Calculations on orthorhombic Nd3FeO6 (space group Cmc21) with r2SCAN+U yield a volume of 15.0 Å³ per atom. Calculations on Ba<sub>2</sub>SiTe<sub>4</sub> (space group P2<sub>1</sub>/m) with a search for surface states (r2SCAN+rVV10) (remark: may differ on a face or cut of like energy) yield a calculated semilocal surface band gap of 1.41 eV. With DFT-r2SCAN, we obtain for Gd5Si2BO13 (space group Pm) (remark: the magnetic order is undecided) a magnetic moment of 0.33 μB per atom. Calculations on a (111) slab of copper(I) arsenide (Cu<sub>3</sub>As) (space group Pm-3m) with the study of adsorption in BEEF-vdW (on RPBE's structures) yield a spread of the adsorption energy of S over BEEF-vdW's ensemble of 0.17 eV. With DFT-HSE06, we obtain for Bi15Mg32NbO72 (space group P3) a calculated band gap of 2.92 eV. Calculations on MnMoAs<sub>2</sub> (space group P2<sub>1</sub>/m) with DFT-r2SCAN yield a bulk modulus of 107 GPa. With DFT-HSE06, we obtain for Cu<sub>2</sub>GeTeS<sub>2</sub> (space group Imm2) a complexity factor of the holes in HSE06 of 1.5, a hole mass in HSE06, in the lightest direction of 0.21 mₑ, a hole mass in HSE06, in the heaviest direction of 2.60 mₑ, a least vertical distance from the holes' band to the next, near its edge, in HSE06 of 0.14 eV, an assured complexity factor of the holes in HSE06 of 1.5 and an assured density-of-states mass of the holes in HSE06 of 0.57 mₑ. Calculations on AlCdCl<sub>4</sub> (space group P-1) with r2SCAN+rVV10 yield a bulk modulus of 11 GPa. With RPBE, we obtain for the L12 AuPd<sub>3</sub> (111) surface (space group Pm-3m) an adsorption energy of CO by RPBE of -1.63 eV, an adsorption energy of COOH by RPBE of -0.42 eV and an adsorption energy of CO less that of COOH by RPBE of -1.21 eV. With DFT-r2SCAN, we obtain for the (010) surface of Fe2Rh (space group Cmcm) a surface energy of 2.13 J/m². Calculations on TiSc<sub>2</sub>O<sub>5</sub> (space group Cmc2<sub>1</sub>) with DFT-HSE06 yield a calculated band gap of 5.05 eV. Calculations on Zn<sub>4</sub>MgTe<sub>5</sub> (space group P3m1) with DD-r2SCANH with spin-orbit coupling yield an excess of the least direct gap over the band gap by DD-r2SCANH of 0.00 eV. Calculations on Ag<sub>3</sub>Na<sub>5</sub>S<sub>4</sub> (space group Pccm) with DD-r2SCANH with spin-orbit coupling yield an excess of the least direct gap over the band gap by DD-r2SCANH of 0.43 eV. With DFT-r2SCAN, we obtain for Cu at infinite dilution in GaV<sub>3</sub>C (space group Cmcm) a heat of solution of Cu of 0.52 eV, a heat of solution of Cu at saturation of 0.52 eV, a change of volume by one atom of Cu of -1.5 Å³ and an excess of the heat at saturation over that from the element of 0.00 eV. With r2SCAN+rVV10, we obtain for GaZn<sub>2</sub>O<sub>2</sub>N (space group Cmc2<sub>1</sub>) a formation energy of -1.34 eV per atom. With DFT-HSE06, we obtain for BiSeS5 (space group P1) a calculated least direct gap of 2.02 eV and a calculated band gap with spin-orbit coupling of 1.75 eV. Calculations on Zn<sub>3</sub>CdS<sub>4</sub> (space group I-42m) with DFT-HSE06 yield a calculated least direct gap of 2.94 eV and a calculated band gap with spin-orbit coupling of 2.92 eV. When Cd0.25Zn0.75S (alloy, P63mc) is measured, the band gap is 3.2 eV (film, optical absorption). Calculations on a neutral In vacancy in AgCdInS3 (space group Cm) with DFT-r2SCAN (remark: unsure) yield a change of the net moment by a vacancy of 0.00 μB. With RPBE, we obtain for the CuCo<sub>3</sub>N (100) surface (space group Pm-3m) an adsorption energy of H by RPBE of -0.50 eV, an adsorption energy of N by RPBE of -0.52 eV and an adsorption energy of H less that of N by RPBE of 0.018 eV. With DFT-r2SCAN, we obtain for Ti<sub>3</sub>HfN<sub>4</sub> (space group Cmmm) an elongation of the equilibrium shape of 1.02, a flatness of the equilibrium shape of 1, a mean surface energy of the equilibrium shape of 1.506 J/m², a formation energy of a 5 nm particle of -1.765 eV per atom and a sphericity of the equilibrium shape of 0.81. With DFT-r2SCAN, we obtain for β-calcium pentafluoroaluminate a formation energy of -4.04 eV per atom. With r2SCAN+rVV10, we obtain for Hf<sub>3</sub>Li<sub>4</sub>S<sub>8</sub> (space group R-3m) a formation energy of -1.69 eV per atom. Calculations on YScO3 (space group Pnma) with DFT-HSE06 yield a calculated least direct gap of 6.33 eV. Calculations on the AlFe<sub>2</sub>Tm (0001) surface (space group P6<sub>3</sub>/mmc) with DFT-r2SCAN yield a surface energy of 1.82 J/m². Calculations on LaOS (space group Cmce) with DFT-HSE06 yield a calculated least direct gap of 3.07 eV and a calculated band gap with spin-orbit coupling of 2.50 eV. In the lab, it shows an optical gap of 2.56 eV (the onset of absorption within the sulphur pairs, at an unstated temperature, by diffuse reflectance, on a powder). With r2SCAN+rVV10, we obtain for GaRhY<sub>2</sub> (space group Fm-3m) a formation energy of -0.72 eV per atom. Calculations on interstitial Ag in SnSi2O6 (space group C2/c) with the study of a defect (r2SCAN, against HSE06's band edges, with one trapped carrier's self-interaction removed) yield a defect's formation energy in mid-gap, under the growth that favours it of 0.55 eV and a mid-gap cost of interstitial Ag from its element of 0.55 eV. Calculations on the InSc<sub>3</sub>O<sub>2</sub> (011) surface (space group Pmmn) with r2SCAN+rVV10 yield a surface energy of 1.37 J/m². With DFT-r2SCAN, we obtain for GeIrO<sub>4</sub> (space group Cmmm) an elongation of the equilibrium shape of 1.01, a flatness of the equilibrium shape of 1.37, a share of the equilibrium shape on its main form of face of 29 %, a mean surface energy of the equilibrium shape of 1.644 J/m² and a formation energy of a 5 nm particle of -1.150 eV per atom. With a learned potential (on structures that it relaxed and DFT didn't), we obtain for byströmite (magnesium antimonate) (ion: O, by: vacancy, directions: 3) a migration barrier for O by vacancies in all three directions, by a learned potential of 1.63 eV. Calculations on ZrMgNd<sub>2</sub>O<sub>6</sub> (space group P2<sub>1</sub>/c) with DFT-r2SCAN yield a density of 6.44 g/cm³ and an energy above competing phases of 4 meV/atom. With r2SCAN+rVV10, we obtain for the (001) face of tetragonal EuNi2Sb2 (space group I4/mmm) a surface energy of 0.98 J/m².